Calculated properties

PBEsol run on SrHgO2 (R-3m), -1.5% biaxial strain in the (0001) plane finished: elastic constant C33 = 210.6 GPa, elastic constant C44 = 3.89 GPa, energy relative to the unstrained cell = 2.581 meV/atom, mean in-plane stress, positive in tension = -1.334 GPa, Poisson's ratio (Hill average) = 0.402
PBEsol run on TaWTiRu (F-43m) (remark: without LO-TO splitting) finished: highest zone-center phonon frequency = 290 cm-1
HSE06@PBE run on BaMg2Bi2 (C2/m) finished: theoretical band gap = 1.18 eV
PBEsol run on rock-salt SrSe (Fm-3m) finished: volume = 29.7 Å³/atom; vs experimental value: volume = 30.23 Å³/atom (diffraction)
PBEsol run on WC-type NbN (P-6m2), +2% uniaxial strain along [11-20] (remark: doubtful) finished: electron-phonon coupling constant λ = 0.106, electrons' mean free path at 300 K = 21.35 nm; vs experimental value: unstrained NbN (phase not stated): electron–phonon coupling constant = 0.95 (femtosecond pump-probe reflectivity)
LDA run on KTaO3 (Pm-3m), at 5 GPa finished: volume = 12.0 Å³/atom; vs experimental value: KTaO3 (Pm-3m) at ambient pressure: volume = 12.69 Å³/atom (298 K, diffraction)
PET-OMAD-S (machine-learned potential) run on AgInTe2 (I-42d) finished: volume = 33.2 Å³/atom; vs experimental value: volume = 33.02 Å³/atom (diffraction)
MACE-MPA-0 (machine-learned potential) run on rock-salt TaC, -0.8% biaxial strain in the (001) plane finished: energy relative to the unstrained cell = 3.822 meV/atom, mean in-plane stress, positive in tension = -6.981 GPa
HSE06@PBE run on defect chalcopyrite ZnAl2Se4 finished: theoretical smallest direct gap = 3.222 eV; vs experimental value: band gap = 3.5 eV (single crystal, 298 K)
PBEsol run on greenockite (CdS) finished: theoretical band gap = 1.08 eV; vs experimental value: band gap = 2.45 eV (wurtzite)
PBE run on Hf2Pd (I4/mmm) finished: volume = 19.6 Å³/atom; vs experimental value: volume = 19.48 Å³/atom (diffraction)
PET-OMAD-S (machine-learned potential) run on RuPtAgTi (F-43m) finished: lowest optical phonon at the zone centre (negative if imaginary) = 135.9 cm⁻¹
PBE0 run on GaBAs2 (P-4m2) finished: theoretical band gap = 1.78 eV
PET-OMAD-S (machine-learned potential) run on B1 ZrC finished: volume = 12.7 Å³/atom; vs experimental value: volume = 12.98 Å³/atom (298 K, diffraction)
PBE run on B2 AlPt (Pm-3m) (remark: doubtful) finished: mean Fermi velocity = 9.904 10⁵ m/s
PBEsol run on B2 RhAl (Pm-3m) finished: bulk modulus = 213 GPa